Simulation summary

Ti3WC4 (Pm-3m)
functional: DFT-r2SCAN
atomic volume: 10.1 Å^3/atom

TiN: the TiN(001) surface with 1 Cl and 2 O added, and 1 N removed, structure 4d5c17
functional: PBEsol
total energy change from the initial state: -5.97 eV

La2P (Fm-3m)
functional: r²SCAN+rVV10
atomic volume: 28.8 Å^3/atom

cubic perovskite CsCdBr3 (Pm-3m)
functional: DFT-HSE06
calculated smallest direct band-gap energy E_g,dir: 2.42 eV
measured: CsCdBr3 (P63/mmc): optical gap = 4.1 eV (experimental value quoted from earlier work)

tetragonal NbRbO₃(110) (P4mm)
functional: r²SCAN+rVV10
surface energy per unit area: 1.07 J m⁻²

orthorhombic Cu₄Zr₃Si₄(121) (Immm)
functional: RPBE
RPBE-calculated hydrogen adsorption energy ΔE_H*: -0.32 eV

tetragonal BiSnNi₄ (I4/mmm)
functional: DFT-r2SCAN
atomic volume: 16.0 Å^3/atom

NH-bridged dimer HO–Si(NH)–NH–Si–NH₂ subjected to −1% strain
functional: DFT-PBE
sum of the strain and steric energies: 0.97 eV per dimer
ionization energy: 3.16 eV

PrNi2Ge2 (I4/mmm)
functional: DFT-r2SCAN
E_form: -0.71 eV atom⁻¹

H in W with 10 ppm vacancies at 500 °C
functional: DFT-PBE
energy barrier to migration: 0.159 eV
E_bind (trap): 1.29 eV

tetragonal WBiO₄Cl (P4/nmm)
functional: HSE06+D3
E_form: -1.68 eV atom⁻¹

cubic SnLa₃C (Pm-3m)
functional: DFT-r2SCAN
ρ_calc: 6.37 g/cm³
formation energy ΔE_cp relative to the most competing phases: -26 meV per atom
energy of cohesion: 5.14 eV atom⁻¹
N(E_F): 0.48 per eV per atom

four-coordinate vacancy with one La neighbor in the polar phase of HfO₂ at a relative chemical potential Δμ(O) of −4.5 eV
functional: r²SCAN (Freysoldt)
thermal ionisation energy of the first trapped electron: 1.88 eV
defect relaxation energy for the first captured electron: 1.09 eV
U parameter of the defect centre: 0.472 eV
binding energy E_bind: 1.36 eV

half-Heusler MgNiSb (F-43m)
functional: DFT-r2SCAN
ρ_calc: 6.19 g/cm³
energy of cohesion: 3.41 eV atom⁻¹
N(E_F): 0.48 per eV per atom

NdPO4 (I41/amd)
functional: the free ion's multiplets
μ_eff (free f ion, 300 K): 3.7 Bohr magnetons

LiGeBO4 (I-4)
functional: DFT-HSE06
calculated smallest direct band-gap energy E_g,dir: 7.08 eV